Calculated properties

Calculations on monoclinic TaZrTe2S2 (P2/m, No. 10) with r2SCAN+rVV10 yield a D(E) averaged from about 0.4 eV below to about 0.4 eV above E_F of 0.440 states/eV per atom.
With DFT (PBE), we obtain for the alpha-Sn(110) surface (Fd-3m, No. 227) (H-terminated 9.4 Å slab) a slab thickness between the outermost non-H nuclei of 6.913 angstrom and a shortest distance between non-H atoms of 2.851 angstrom.
With DFT (PBEsol), we obtain for the hexagonal ordered Mg0.5Zn0.5O(11-20) surface (P-6m2, No. 187) (thickness t = 7.0 Å) an E_vac − E_VBM of 4.8 eV.
With DFT (PBEsol), we obtain for orthorhombic TiSi (Cmmm, No. 65) a lattice parameter a of 3.615 angstrom, a b lattice parameter of 4.126 angstrom and a length of lattice vector c of 3.785 angstrom.
With DFT (PBEsol), we obtain for cubic BaPtAs a lattice parameter a of 6.718 angstrom, a ρ of 8.925 g/cc, an avg. NN distance r_NN of 2.721 angstrom and a minimum atomic pair distance r_min of 2.435 angstrom. Experimentally, it has a = 6.716 Å (SrSi2-type derivative).
With PBE+D4, we obtain for the zinc-blende GaP(110) surface (F-43m, No. 216) (thickness t = 7.7 Å) (remark: doubtful: it includes the strain energy of another functional's geometry) a specific surface energy of 1.1 J m⁻². Experiment gives it a surface energy of 1.9 J/m² (zinc-blende, (110) face).
Calculations on the tetragonal Sr4As2O(100) surface (I4/mmm, No. 139) (thickness t = 7.2 Å) with DFT (PBEsol) yield a specific surface energy of 0.8 J m⁻².
With DFT (PBE), we obtain for the monoclinic BaPCl(010) surface (Cc, No. 9) (thickness t = 4.7 Å) a calculated band gap of 1.3 eV.
With MACE-MPA-0+D3(BJ) (machine-learned potential), we obtain for rhombohedral Sc2AlGaO6 (R3, No. 146) a polycrystalline transverse sound velocity of 4.461 km s⁻¹ and a Debye temperature from elastic constants of 681.0 K.
With DFT (PBEsol), we obtain for the trigonal TaWN2(11-20) surface (P3m1, No. 156) (thickness t = 6.1 Å) (remark: doubtful: the cells may differ in a second way, such as a distortion that only some of them made, so their differences needn't come from the stated change) a specific surface energy of 1.5 J m⁻².
With PW91, we obtain for PdPt3 (Pm-3m) a D(E) averaged from about 0.2 eV below to about 0.2 eV above E_F of 1.810 states/eV per atom and an average v_F of 3.093 10⁵ m/s.
Calculations on the beta-FeB(001) surface (thickness t = 8.0 Å) with DFT (LDA) yield a magnetization M of 0.9 μB per atom.
With DFT (PBEsol), we obtain for the rock-salt TiN(110) surface (Fm-3m, No. 225) (thickness t = 4.5 Å) an avg. NN distance r_NN of 2.042 angstrom, a z_max − z_min of the slab's atomic positions of 2.933 angstrom and a minimum atomic pair distance r_min of 1.995 angstrom.
With MACE-MPA-0 (machine-learned potential), we obtain for O_C (site 3 of 3) in rhombohedral Hf8C5 (R-3m, No. 166) (1/10 substitution) a substitutional energy of -3.7 eV.
With DFT (LDA), we obtain for a neutral N interstitial in Ta5NbN6 (Cm) (24-atom cell, from the pure elements) (remark: doubtful: it includes the strain energy of another functional's geometry) an energy of formation of -0.6 eV.
Calculations on wurtzite BP (P63mc) with HSE06+D3(BJ) yield a calculated E_g (direct) of 3.635 eV. Experimentally, BP (F-43m) has a smallest direct gap of 4.25 eV (film, photo- and electroreflectance).
With DFT (PBEsol), we obtain for neutral V_O (site 4 of 8) in monoclinic ordered Hf0.25Ti0.75O2 (Cm, No. 8) (vs. pure elements, 36 atoms/cell) an energy of formation of 5.9 eV.
With DFT (PBEsol), we obtain for orthorhombic Ti2NbCN2 (Immm, No. 71) a D(E) averaged from about 0.2 eV below to about 0.2 eV above E_F of 0.363 states/eV per atom.
Calculations on a two-dimensional crystal of rhombohedral InS (R3m, No. 160) (1-layer) with DFT (LDA) yield an E_vac − E_VBM of 6.6 eV.
Calculations on the trigonal ordered In0.5Ga0.5Sb(11-20) surface (P3m1, No. 156) (thickness t = 6.7 Å) with DFT (PBE) yield an E_vac − E_VBM of 4.9 eV.
With r2SCANh, we obtain for neutral Zr_Ti in orthorhombic Pb3ZrTi2O9 (Cmm2, No. 35) (30-site supercell) a calculated maximum bandgap in the neighbourhood of the Fermi energy of 3.463 eV and a calculated E_LUMO − E_HOMO of 3.463 eV.
With DFT (PBEsol), we obtain for the hcp Al(10-10) surface (P63/mmc, No. 194) (thickness t = 14.8 Å) an avg. NN distance r_NN of 2.826 angstrom, a z_max − z_min of the slab's atomic positions of 13.08 angstrom and a minimum atomic pair distance r_min of 2.807 angstrom.
Calculations on tetragonal Ca2Au2Pb (P4/mbm, No. 127) with DFT (PBE) yield a D(E) averaged from about 0.4 eV below to about 0.4 eV above E_F of 0.421 states/eV per atom.
With DFT (r2SCAN), we obtain for the tetragonal IrCoSi4(101) surface (P4/mmm, No. 123) (thickness t = 6.4 Å) a vacuum work function of 5.2 eV.
Calculations on the tetragonal Ru2ZnGe(110) surface (P4/mmm, No. 123) (thickness t = 8.4 Å) with r2SCAN+rVV10 yield a vacuum work function of 4.8 eV.
Calculations on the rock-salt YbS(001) surface (thickness t = 14.1 Å) with HSEsol (remark: 4f levels left out) yield an E_vac − E_VBM of 5.7 eV.
With PBE+D3(BJ), we obtain for As_Se (site 1 of 6) in trigonal HfZrSnSe6 (P3m1, No. 156) (1/24 substitution) a lattice parameter a of 3.754 angstrom, a length of lattice vector c of 18.19 angstrom, a mean dopant-site bond length (CN = 3) of 2.721 angstrom and a relative change in mean atomic volume of -0.424 %.
With DFT (r2SCAN), we obtain for monoclinic TaNbMo2As8 (Cm, No. 8) an average volume per atom of 18 Å³ per atom.
With SevenNet-0+D3(BJ) (machine-learned potential), we obtain for neutral V_S (4-fold site) in a sheet of NiGa2S4 (vs. pure elements, 28 atoms/cell) an energy of formation of 1.0 eV.
With PET-OMat-S (machine-learned potential), we obtain for Co2AgCu4 (C2/m) an E_form of 0.2 eV/atom.
Calculations on the (11-20) surface of hexagonal WO3 (P6/mmm) (12.4 Å film) with hybrid DFT (HSE06) yield an E_vac − E_VBM of 7.3 eV.
With DFT (PBEsol), we obtain for a two-dimensional crystal of trigonal WSSe (P3m1, No. 156) (1-layer) (remark: doubtful) an electron affinity χ of 4.0 eV.